Computed values

CaBC5 (Amm2); PBEsol; density 2.45 g/cm³; energy above competing phases -24 meV/atom; states at Fermi level 0.21 per eV per atom
Cs2CuVO4 (C2/m), temperature: 300; Boltzmann equation in r2SCAN+U; mean width of the phonons, as a share of their frequency, at 300 K by the Boltzmann equation in r2SCAN+U 8.50 %
VO (Pmmn); r2SCAN+U, at 300 K with vibrations; volume at 300 K with vibrations by r2SCAN+U 10.14 Å³ per atom [expt.: VO (Fm-3m): volume = 8.74 Å³/atom (diffraction)]
Rb2GeH2 (P-1), wavelength: 555, thickness: 200; r2SCAN, for the best-conducting or the mean polarisation; energy of the lowest plasmon for the best-conducting or the mean polarisation 1.55 eV; photon energy at which transitions between bands give an ε2 of 1 for the best-conducting or the mean polarisation 3.39 eV
Na2AgSb2(10-1) slab (C2/m); r2SCAN+rVV10; surface energy 0.5 J/m2
Mg3V2O9H2 (P-3m1), temperature: 300; Boltzmann equation in PET-MAD, on a structure that the potential relaxed and DFT didn't; mean width of the phonons, as a share of their frequency, at 300 K by the Boltzmann equation in a learned potential 8.28 %
Ca6Mg2O (Fm-3m); r2SCAN; product of λ and the phonons' mean square energy in r2SCAN, with any correction for spin-orbit coupling 102 meV²; logarithmic mean energy of the phonons that couple in r2SCAN, with any correction for spin-orbit coupling 14.9 meV
Ti2Nb2W3Si4N13 (P3m1); r2SCAN (remark: with spin-orbit coupling); energy above competing phases 51 meV/atom
(CF4)(SF4) (Cmc21); HSE06+D3; formation energy -1.8 eV/atom
Bi2MnTiO6 (R3); a switching path (energies and Berry phases in r2SCAN+U); ideal switching field 30.3 MV/cm
Ag2MgF8 (P2_1/c); r2SCAN; shear modulus 18 GPa; Young's modulus 46 GPa
NiAs-type MgPo; HSE06; computed least direct gap 0.92 eV
La5Y2Ga7O21 (R3); r2SCAN; least principal strain coefficient in a field along the polar axis -1.0 pC/N; largest coupling of a shear thickness vibration 4.3 %; largest transverse coefficient e31,f of a clamped film 0.39 C/m²; largest harvesting figure e31,f²/ε 0.4 GPa
Zr3N4 (Cmcm); r2SCAN; volume 12 Å³/atom [expt.: Zr3N4 (I-43d): volume = 10.94 Å³/atom (diffraction)]
LiY4Mg3 (Pmmm); r2SCAN+rVV10; formation energy 0.0 eV/atom
α-PbO2-type TiO2; HSE06+D3; volume 10 Å³/atom [expt.: TiO2 (P42/mnm): volume = 10.39 Å³/atom (diffraction)]